First-principles data

GGA-PBE run on Na6Mn2C2AsPO14 (Pm) finished: net moment = 0.38 μB per atom
GGA-PBEsol run on hcp Pd (P6_3/mmc), (10-10) surface plane, 7.1 Å slab (remark: doubtful: the cells may differ in a second way, such as a distortion that only some of them made, so their differences needn't come from the stated change) finished: surface energy = 1.71 J/m² [measured: Pd (fcc, Fm-3m): mean surface energy = 2.1 J/m²]
MACE-MPA-0 (machine-learned potential) run on NiCr2Te4 (C2/m) finished: shear modulus (Hill average) = 24.95 GPa, Young's modulus (Hill average) = 65.74 GPa
PET-MAD-S 1.6 (machine-learned potential) run on MgCd (Amm2) finished: volume = 20.9 Å³ per atom [measured: MgCd (Pmma): volume = 21.31 Å³/atom (diffraction)]